Calculations on a H_i^{×} center in BrCs [I4/mmm] (biaxially strained by -1.5% in the (001) plane, supercell of 32 atoms, bromine-rich) with GGA-PBE yield an energy of formation of 2.24 eV.
Calculations on a V_Cs^{×} center in CsO6Os2 [I41/amd] (36-atom supercell, referenced to the pure elements) with PW91 (remark: doubtful: it includes the strain energy of another functional's geometry) yield an energy of formation of 3.42 eV.
With GGA-PBEsol, we obtain for F substituting for O in IrO2 [P42/mnm] (1 in 16) a lattice constant a of 4.497 angstrom, a lattice parameter c of 3.165 angstrom, an average distance from the impurity site to the 3 nearest atoms of 2.072 angstrom and a ΔV_atom/V_atom of 1.074 %.
With GGA-PBE, we obtain for the AgAlNi(110) surface [I4mm] (10.6 Å slab) an average nearest-neighbor distance ⟨d_NN⟩ of 2.497 angstrom, a slab thickness between the outermost nuclei of 8.654 angstrom and a minimum nearest-neighbour distance of 2.325 angstrom.
With GFN1-xTB (tight binding), we obtain for MoNbS2Se2 [P-6m2] a near-Fermi-level density of states (DOS, window half-width ≈ 0.4 eV) of 0.583 states/eV per atom.
With r2SCAN meta-GGA, we obtain for a Zr_Ti^{×} center in N4Ti3Zr [Pm-3m] (32-atom supercell, referenced to the pure elements) an energy of formation of 0.06 eV.
As measured, O2Ti (tetragonal) has a formation enthalpy of -945.4 kJ/mol (298 K). With GGA-PBE, we obtain for bronze-phase O2Ti a heat of formation of -3.06 eV per atom.
Calculations on the (110) surface of Pb3SnSeTe3 [P4/mmm] (9.7 Å film) with GGA-PBE yield a specific surface energy of 0.15 J/m².
With r2SCAN meta-GGA, we obtain for a N_O center in CaCu2O2 [I41/amd] (25% N-doped) a total spin moment m_s of the cell of 0.992 μB and a maximum spin magnetic moment on a single atom of 0.194 μB.
Calculations on a Cd_i^{×} center in CdIn4O8Zn [F-43m] (28-atom supercell, referenced to the pure elements) with MACE-MPA-0+D3(BJ) (machine-learned potential) yield an energy of formation of 2.64 eV.
Calculations on the AuPd2Sn2(11-20) surface [P3m1] (6.7 Å slab) with WC yield an electron work function of 4.44 eV.
With HSE06@PBE, we obtain for the ferroelectric NNaO2(100) surface (8.9 Å slab) an E_vac − E_CBM of 2.50 eV.
With PBE+D3, we obtain for Cu2InGaO4 [P-3m1] an average volume per atom of 12.7 Å³ per atom.
With GGA-PBE, we obtain for the NbO4Ti(001) surface [P21/c] (5.1 Å slab) an average nearest-neighbor distance ⟨d_NN⟩ of 1.891 angstrom, a slab thickness between the outermost nuclei of 4.119 angstrom and a minimum nearest-neighbour distance of 1.869 angstrom.
Calculations on a Cd_In center (site 4 of 4) in a sheet of In4SSe3 (25% Cd-doped) with GGA-PBEsol yield a lattice constant a of 4.056 angstrom, a cell length b of 6.999 angstrom, a thickness between the outermost atoms of 5.218 angstrom, an average distance from the impurity site to the 4 nearest atoms of 2.630 angstrom and a per-atom area change ΔA/A_0 of 5.270 %.
Measurements on bulk GaInS3 (P61) find a band gap of 2.73 eV (imaging spectroscopic ellipsometry). With PBE0@PBE, we obtain for the GaInS3(11-20) surface [R3c] (6.4 Å slab) a theoretical lowest direct band-gap energy E_dir of 2.785 eV.
Calculations on S substituting for Se (3-fold site) in Ir3Te4Se4 [P-1] (1 in 12) with GGA-PBE (remark: doubtful: it includes the strain energy of another functional's geometry) yield a ΔE_sub of 0.07 eV.
Calculations on the (100) surface of In3PAsSb [Imm2] (10.9 Å film) with WC yield an E_vac − E_CBM of 4.04 eV.
Calculations on a Li_i^{×} center in Te-I (27-atom supercell, referenced to the pure elements) with PBE+D3(BJ) (remark: doubtful) yield an energy of formation of -0.76 eV.
Calculations on the InSn(110) surface [P4/mmm] (4.7 Å slab) with MACE-MPA-0 (machine-learned potential) yield a specific surface energy of 0.34 J/m².
Calculations on Al2AsIn2P2Sb [Pmm2] with GGA-PBE yield a Vickers hardness predicted by an empirical model of 4.808 GPa, a polycrystalline longitudinal elastic wave velocity v_l of 4.863 km/s, a transverse elastic wave velocity in the polycrystal of 2.730 km/s and a Debye temperature (elastic) of 304.0 K.
Calculations on the (100) surface of GaAl2As3 [Imm2] (8.1 Å film) with HSE06@PBE yield a theoretical lowest direct band-gap energy E_dir of 2.059 eV.
As measured, ZrO2 (phase not stated) has an electron affinity of 2.4 eV. With r2SCAN meta-GGA, we obtain for the (100) surface of ZrO2 [P42/nmc] (9.0 Å film) an E_vac − E_CBM of 1.83 eV.
With r2SCAN meta-GGA, we obtain for the (010) surface of Te2GeO6 [P21/c] (10.3 Å film) (remark: doubtful: it includes the strain energy of another functional's geometry) a specific surface energy of 0.96 J/m².
Calculations on a two-dimensional structure of Bi3SbSe2Te4 [Cm] (thickness 1 layer) with PBEsol+D3(BJ) (remark: doubtful) yield an ionization potential of 5.96 eV.
With r2SCAN meta-GGA, we obtain for the Al2NiRh(110) surface [P4/mmm] (8.3 Å slab) a near-Fermi-level density of states (DOS, window half-width ≈ 0.2 eV) of 0.438 states/eV per atom.
With r2SCAN meta-GGA, we obtain for a thin film exposing the (110) face of CTa (thickness t ≈ 9 Å) a near-Fermi-level density of states (DOS, window half-width ≈ 0.2 eV) of 0.336 states/eV per atom.
With SevenNet-l3i5 (machine-learned potential), we obtain for a Ga_Sn center (site 3 of 4) in GeSn [P3m1] (1 of 16 replaced) a ΔE_sub of 0.01 eV.
Calculations on the InN(110) surface [F-43m] (8.8 Å slab) with HSE06 hybrid DFT yield an ionization potential of 5.85 eV.
With BLYP, we obtain for the (11-20) surface of Y2Ni2BiSb [R3m] (9.1 Å film) an ionization potential of 2.96 eV.
Calculations on a Bi_Si center in Ge2PbSi [P-4m2] (1 of 8 replaced) with GGA-PBE yield a near-Fermi-level density of states (DOS, window half-width ≈ 0.4 eV) of 0.164 states/eV per atom.
Calculations on a neutral Si vacancy (site 3 of 7) in Sn2GeSi7 [Imm2] (30-atom cell, from the pure elements) with r2SCAN meta-GGA yield an energy of formation of 1.84 eV.